DFT results

compound  space group  measured  method  result
Ba4F6H2Pd  I4/mmm, #139  -  r²SCAN  formation energy -3.06 eV atom⁻¹
BiMnRh  F-43m, #216  -  r²SCAN  density ρ 9.93 g/cm^3; cohesive energy Ec 3.85 eV atom⁻¹; N(EF) 0.548 per eV per atom
cotunnite-type H2Sr  -  density = 3.27 g/cm³ (distorted PbCl2 type)  HSE  theoretical Eg^dir 4.92 eV; density ρ 3.35 g/cm^3; formation energy ΔEcp relative to the most competing phases -516 meV/atom
GeMoSi  I4mm, #107  -  r²SCAN  elastic shear modulus 173 GPa; Young's modulus E 401 GPa
CaNb2O6Sr  Pmn21, #31  -  r²SCAN  formation energy -3.06 eV atom⁻¹
Eu2Pd5AuH  Amm2  -  r²SCAN  density ρ 11.33 g/cm^3; formation energy ΔEcp relative to the most competing phases 31 meV/atom; cohesive energy Ec 4.00 eV atom⁻¹; N(EF) 1.06 per eV per atom
Be2ZrSiN4  I-42m  -  r²SCAN  mean atomic volume 9.6 Å³/atom
MnO3Sr  Pnma, #62  MnO3Sr (P63/mmc): volume = 11.64 Å³/atom (diffraction)  r²SCAN  mean atomic volume 12.5 Å³/atom